Simulation summary

DFT-PBEsol run on tetragonal AlBP2 (P-4m2, no. 115) finished: unit-cell parameter a = 3.469 Å, c lattice constant = 5.212 Å, ρ_calc = 2.640 g/cc, average distance from each atom to its closest neighbor = 2.110 Å
DFT-r2SCAN run on monoclinic Ga2AlPTe3 (Cm, no. 8) finished: unit-cell parameter a = 13.59 Å, unit cell dimension b = 4.077 Å, c lattice constant = 7.144 Å, ρ_calc = 4.926 g/cc, average distance from each atom to its closest neighbor = 2.495 Å, β (conventional cell) = 98.88 deg
DFT-r2SCAN run on Y2LuAlO (P4/mmm) finished: unit-cell parameter a = 4.750 Å, c lattice constant = 4.540 Å, ρ_calc = 6.415 g/cc, average distance from each atom to its closest neighbor = 2.515 Å, shortest Lu–X distance (X in the first shell) = 2.270 Å, longest Lu bond length in the first coordination shell = 2.270 Å
DFT-r2SCAN run on triclinic YZr4O9 (P1, no. 1), pressurized to 7.5 GPa finished: unit-cell parameter a = 5.140 Å, unit cell dimension b = 5.963 Å, c lattice constant = 6.260 Å, ρ_calc = 6.005 g/cc, average distance from each atom to its closest neighbor = 2.091 Å, shortest O–X distance (X in the first shell) = 2.021 Å
DFT-HSE06 run on CdHg2ZnTe4 (P-4m2), -1% biaxial strain in the (110) plane finished: unit-cell parameter a = 4.568 Å, c lattice constant = 12.81 Å, ρ_calc = 6.769 g/cc, average distance from each atom to its closest neighbor = 2.773 Å, shortest Zn–X distance (X in the first shell) = 2.690 Å, longest Zn bond length in the first coordination shell = 2.690 Å
DFT-r2SCAN run on Ta2Pd (Fmmm) finished: unit-cell parameter a = 3.643 Å, unit cell dimension b = 4.289 Å, c lattice constant = 12.86 Å, ρ_calc = 15.49 g/cc, average distance from each atom to its closest neighbor = 2.779 Å
DFT-r2SCAN run on tetragonal Fe2AlSi (P4/mmm, no. 123) finished: unit-cell parameter a = 2.777 Å, c lattice constant = 5.585 Å, ρ_calc = 6.431 g/cc, average distance from each atom to its closest neighbor = 2.385 Å, shortest Al–X distance (X in the first shell) = 2.461 Å, longest Al bond length in the first coordination shell = 2.793 Å
DFT-r2SCAN run on rhombohedral Nb2V3Al (R-3m, no. 166) finished: unit-cell parameter a = 4.906 Å, c lattice constant = 13.13 Å, ρ_calc = 6.653 g/cc, average distance from each atom to its closest neighbor = 2.622 Å
DFT-r2SCAN run on TiAgB (Cmcm), -1.2% biaxial strain in the (100) plane finished: unit-cell parameter a = 3.379 Å, unit cell dimension b = 14.60 Å, c lattice constant = 3.023 Å, ρ_calc = 7.417 g/cc, average distance from each atom to its closest neighbor = 2.170 Å, shortest B–X distance (X in the first shell) = 1.742 Å
DFT-r2SCAN run on La2PtAl3 (R-3m), at 1 GPa finished: unit-cell parameter a = 5.654 Å, c lattice constant = 13.61 Å, ρ_calc = 7.326 g/cc, average distance from each atom to its closest neighbor = 2.956 Å, shortest La–X distance (X in the first shell) = 3.281 Å, longest La bond length in the first coordination shell = 3.463 Å
DFT-r2SCAN run on monoclinic ordered Ga0.5Al0.5P (C2/m, no. 12) finished: unit-cell parameter a = 13.09 Å, unit cell dimension b = 3.853 Å, c lattice constant = 6.672 Å, ρ_calc = 3.178 g/cc, average distance from each atom to its closest neighbor = 2.300 Å, β (conventional cell) = 99.80 deg
DFT-r2SCAN run on orthorhombic Cd2SnSe2S2 (Fmm2, no. 42) finished: unit-cell parameter a = 8.404 Å, unit cell dimension b = 8.604 Å, c lattice constant = 10.98 Å, ρ_calc = 4.732 g/cc, average distance from each atom to its closest neighbor = 2.490 Å
DFT-r2SCAN run on Ti2AlC MAX phase (P63/mmc) finished: unit-cell parameter a = 3.055 Å, c lattice constant = 13.71 Å, ρ_calc = 4.036 g/cc, average distance from each atom to its closest neighbor = 2.299 Å, minimum nearest-neighbour distance for Al = 2.885 Å [observed: a = 3.04, c = 13.6 Å (powder, XRD), density 4.11 g/cm³ (theoretical density from lattice parameters)]
DFT-PBEsol run on rock-salt ZrN (Fm-3m) finished: unit-cell parameter a = 4.554 Å, ρ_calc = 7.400 g/cc, average distance from each atom to its closest neighbor = 2.277 Å, average distance d_avg from N to the 6 nearest atoms = 2.277 Å [observed: a = 4.577 Å (fcc), density 7.3 g/cm³ (rocksalt, X-ray density)]
r2SCAN+D3(BJ) run on rhombohedral WSSe (R3m, no. 160), pressurized to 2 GPa finished: unit-cell parameter a = 3.218 Å, c lattice constant = 18.50 Å, ρ_calc = 8.852 g/cc, average distance from each atom to its closest neighbor = 2.443 Å, shortest Se–X distance (X in the first shell) = 2.519 Å, longest Se bond length in the first coordination shell = 2.519 Å
DFT-r2SCAN run on thortveitite-type indium germanate finished: unit-cell parameter a = 6.700 Å, unit cell dimension b = 8.825 Å, c lattice constant = 4.945 Å, ρ_calc = 5.665 g/cc, β (conventional cell) = 102.5 deg, shortest In–X distance (X in the first shell) = 2.125 Å [observed: a = 6.647, b = 8.773, c = 4.918 Å (300 K, X-ray diffraction, on the paper's own axes)]
DFT-r2SCAN run on orthorhombic KIn2Br3 (Immm, no. 71) finished: unit-cell parameter a = 4.679 Å, unit cell dimension b = 6.605 Å, c lattice constant = 14.13 Å, ρ_calc = 3.868 g/cc, average distance from each atom to its closest neighbor = 3.294 Å, average distance d_avg from In to the 6 nearest atoms = 3.325 Å
DFT-r2SCAN run on orthorhombic SrCu3O4 (Cmmm, no. 65), uniaxially strained by -0.5% along [010] finished: unit-cell parameter a = 5.478 Å, unit cell dimension b = 10.86 Å, c lattice constant = 3.563 Å, ρ_calc = 5.361 g/cc, average distance from each atom to its closest neighbor = 2.011 Å, shortest Sr–X distance (X in the first shell) = 2.638 Å
DFT-r2SCAN run on cubic Zn6TiO8 (Fm-3m, no. 225), uniaxially strained by +1.5% along [111] finished: unit-cell parameter a = 8.543 Å, ρ_calc = 6.054 g/cc, average distance from each atom to its closest neighbor = 2.051 Å, shortest Ti–X distance (X in the first shell) = 1.966 Å, longest Ti bond length in the first coordination shell = 1.966 Å, mean ε_trans = -0.435 %
DFT-HSE06 run on monoclinic ordered AgInSe0.5S1.5 (C2, no. 5) finished: unit-cell parameter a = 12.92 Å, unit cell dimension b = 5.943 Å, c lattice constant = 6.007 Å, ρ_calc = 5.028 g/cc, average distance from each atom to its closest neighbor = 2.516 Å, β (conventional cell) = 117.3 deg
DFT-PBEsol run on orthorhombic Y2Au2Te (Amm2, no. 38) (remark: doubtful) finished: unit-cell parameter a = 7.136 Å, unit cell dimension b = 4.561 Å, c lattice constant = 7.902 Å
DFT-PBEsol run on orthorhombic Y3PS2 (Immm, no. 71) finished: unit-cell parameter a = 3.901 Å, unit cell dimension b = 5.504 Å, c lattice constant = 11.70 Å, ρ_calc = 4.785 g/cc, average distance from each atom to its closest neighbor = 2.740 Å
DFT-r2SCAN run on hexagonal beryllium oxide (P63/m, no. 176) finished: unit-cell parameter a = 6.398 Å, c lattice constant = 2.748 Å, ρ_calc = 2.558 g/cc, average distance from each atom to its closest neighbor = 1.577 Å, shortest O–X distance (X in the first shell) = 1.577 Å, longest O bond length in the first coordination shell = 1.739 Å [observed: BeO (wurtzite, P63mc): density 3.01 g/cm³ (X-ray density)]
DFT-r2SCAN run on orthorhombic ordered ZrMoAl0.75Ga0.25 (Amm2, no. 38), +2.4% (001) biaxial strain finished: unit-cell parameter a = 5.532 Å, unit cell dimension b = 5.532 Å, c lattice constant = 14.69 Å, ρ_calc = 6.643 g/cc, average distance from each atom to its closest neighbor = 2.772 Å, shortest Ga–X distance (X in the first shell) = 2.750 Å